1. CdFeMn2Te4 (I-42m): r²SCAN+rVV10 volume 30.9 Å³ per atom
2. Ba2CaCu2Si2 (R-3m), spin-restricted: r²SCAN+rVV10 volume 28.4 Å³ per atom
3. B20N20O6Ti3 (P1): r²SCAN volume 9.9 Å³ per atom
4. PbSm2ZrO7 (Ama2): r²SCAN volume 13.9 Å³ per atom
5. SeTe2 (P-3m1): rev-vdW-DF2 volume 28.8 Å³ per atom
6. AgO4Pt2 (R-3m): r²SCAN+rVV10 volume 13.1 Å³ per atom
7. O3Te (Cmcm): HSE volume 13.3 Å³ per atom [measured: O3Te (R-3c): volume = 11.35 Å³/atom (diffraction)]
8. GeIn2MgSb4 (I-42m): r²SCAN+rVV10 volume 32.9 Å³ per atom
9. As3NaSn2 (Cmc21): r²SCAN+rVV10 volume 28.8 Å³ per atom
10. Rh2IrS4 (P-1), no spin: r²SCAN+rVV10 volume 15.9 Å³ per atom
11. Cd3I5 (C2/m): r²SCAN+rVV10 volume 37.4 Å³ per atom
12. Cu15LiO32TaY7 (P1): r²SCAN+U volume 10.7 Å³ per atom